Computed values

Sc3Se2S (space group Immm) by MACE-MPA-0 (machine-learned potential) -> energy of formation -1.69 eV per atom
Ag1 Al4 Ir1 Ni2 (space group No. 107) by PBEsol -> lowest optical phonon at the zone centre (negative if imaginary) 101.6 cm⁻¹
CaIrO3-type Fe$_{2}$O$_{3}$ by rigid-ion Morse (force field) -> volume 9.0 Å³ per atom [observed: Fe2O3 (R-3c): volume 10.09 Å³/atom (diffraction)]
BaZnO2 (space group P3121), -1% uniaxial strain along [0001] by r²SCAN -> volume 16.8 Å³ per atom [observed: unstrained BaZnO2 (P3121): volume 17.00 Å³/atom (diffraction)]
FeCo3Au3 (space group R3m) by MS-B86bl -> net moment 1.23 μB per atom
Be2 Cd3 S1 Te4 (space group No. 8) by HSE06 -> shortest distance from Cd to its first shell of neighbours 2.562 Å, longest distance from Cd to its first shell of neighbours 2.865 Å
H1 N1 Sr2 (space group No. 227) by vdW-DF-cx -> mean electron mass 0.62 electron masses
Bi1 F5 N2 (space group No. 71) by PET-MAD-S 1.6+D3(BJ) (machine-learned potential) -> lowest optical phonon at the zone centre (negative if imaginary) -83.13 cm⁻¹
B1 Pd1 Pt1 (space group No. 10), +1.5% biaxial strain in the (001) plane by PBEsol -> volume 12.7 Å³ per atom
Cd1 Cl3 Li1 (space group No. 12) by optB88-vdW -> mean electron mass 0.47 electron masses
Au1 Ga1 Ni1 Pt1 (space group No. 129) by PBEsol+DMFT -> largest lasting moment of a d shell in the paramagnet 0.238 μB, largest instantaneous moment of a d shell 0.997 μB, mass enhancement of the quasiparticles 1.623
Al1 O8 Ta2 Ti1 (space group No. 82) by SevenNet-l3i5 (machine-learned potential) -> elastic constant C11 432.5 GPa, elastic constant C12 205.4 GPa, elastic constant C13 152.0 GPa, elastic constant C33 316.2 GPa, elastic constant C44 -45.37 GPa
S (space group Pm-3m), at 1.5 GPa by HSE06 -> calculated band gap 0.00 eV [observed: S (Fddd) at ambient pressure: band gap 2.6 eV (300 K)]
TiNbRu2Co2 (space group Imm2), +1.5% biaxial strain in the (010) plane by r²SCAN -> density of states within about 0.2 eV of the Fermi level 1.193 states/eV per atom, energy relative to the unstrained cell 7.222 meV/atom, mean in-plane stress, positive in tension 5.526 GPa
Cr3 Se4 (space group No. 2), -1.5% biaxial strain in the (001) plane by HISS -> net moment 0.00 μB per atom
Nb2 Sb4 Si4 Ta1 W1 (space group No. 107) by HSE06 -> volume 17.7 Å³ per atom